DFT results

NaBO2 [R-3c] by PBE0 => unit-cell parameter a 11.883 Å, unit-cell parameter c 6.484 Å [expt.: a = 11.93, c = 6.46 Å]
SrSeO4 [No. 14] by r2SCAN0 => calculated band gap 7.44 eV
YAB (YAl3(BO3)4) [R32] by BLYP, Reuss's bound, as under hydrostatic pressure => bulk modulus B 171 GPa
double perovskite Ca3WO6 by revPBE => cell volume per atom 13.5 A^3/atom [expt.: volume = 12.91 Å³/atom (diffraction)]
zinc blende ZnTe by r2SCAN0 => aggregate shear modulus 26.0 GPa, E (polycrystalline average) 66.9 GPa, ν (polycrystalline) 0.284, elastic modulus C11 74.3 GPa, elastic modulus C12 40.3 GPa, elastic modulus C13 40.3 GPa [expt.: shear modulus = 23.5 GPa, Young's modulus = 61.1 GPa, Poisson's ratio = 0.3, C11 = 72.2 GPa (cubic), C12 = 40.7 GPa (cubic)]
L12 FeNi3 by MS2 => aggregate shear modulus 102 GPa, E (polycrystalline average) 265 GPa, ν (polycrystalline) 0.294, elastic modulus C11 297 GPa, elastic modulus C12 173 GPa, elastic modulus C13 173 GPa [expt.: C11 = 250.8 GPa (rectangular parallelepiped resonance), C12 = 148 GPa (298 K)]
geikielite (MgTiO3) [No. 148] by HSE06 => calculated band gap 5.38 eV [expt.: band gap = 3.7 eV (298 K)]
Ba2BiInS5 [No. 36] by HSE06 => calculated minimum direct energy gap 2.80 eV
monoclinic PbCrO4 by PBEsol => bulk modulus B 46 GPa [expt.: bulk modulus = 57 GPa (powder, 295 K, X-ray diffraction in a diamond cell)]
bixbyite In2O3 [No. 206] by vdW-DF2 => aggregate shear modulus 53.0 GPa, E (polycrystalline average) 140 GPa, ν (polycrystalline) 0.317, elastic modulus C11 200 GPa, elastic modulus C12 90.1 GPa, elastic modulus C13 90.1 GPa [expt.: In2O3 (phase not stated): Young's modulus = 160.03 GPa (film, 298 K, crystallised by plasma bombardment at -800 V bias, on glass, 30 nm indentation depth, nanoindentation)]
chalcopyrite ZnSnP2 [I-42d] by HSE06+D3 => static dielectric constant κ 11.5 [expt.: static permittivity = 10 (chalcopyrite, 300 K)]
RbBi2 [No. 227] by r2SCAN+D4 => cell volume per atom 36.7 A^3/atom
fcc Sr by HSE06+D3 => magnetization M 0.16 Bohr magnetons per atom
α-Sn [Fd-3m] by r2SCAN+D3 => bulk modulus B 44 GPa [expt.: bulk modulus = 43 GPa (diamond cubic (alpha))]
cubic SiAs2 by PBE0 => formation energy from the elements 0.05 eV/atom [expt.: SiAs2 (Pbam): formation enthalpy = -11.1 kJ/mol (298 K, direct synthesis drop calorimetry)]
Be3Mn4Si3O12S [No. 218] by revPBE (remark: in its own antiferromagnetic order) => magnetization M 0.00 Bohr magnetons per atom
OsO2 [No. 136] by r2SCANh => formation energy from the elements -1.04 eV/atom [expt.: formation enthalpy = -70.4 kcal/mol (298 K)]
ordered Ba0.6Sr0.4TiO3 [No. 12] by r2SCANh => ε∞ 5.47
hexagonal CrH by rev-vdW-DF2 => bulk modulus B 256 GPa [expt.: bulk modulus = 248 GPa (298 K, DAC XRD compression)]
GaNb4S8 [F-43m] by rVV10 => unit-cell parameter a 10.114 Å [expt.: a = 9.987 Å (50 K, diffraction)]
alpha-Bi2Mo3O12 by HSE06 => ε∞ 4.40
Mn3B4 [No. 71] by HSE06 => local spin moment on Mn 3.60 μB [expt.: ordered moment = 2.92 μB (orthorhombic, for Mn, 4.2 K, Mn I site)]
LiLuF4 [I41/a] by HSE06 => cell volume per atom 11.6 A^3/atom
BaEu2ZnO5 [No. 62] by HSE06 => calculated minimum direct energy gap 3.13 eV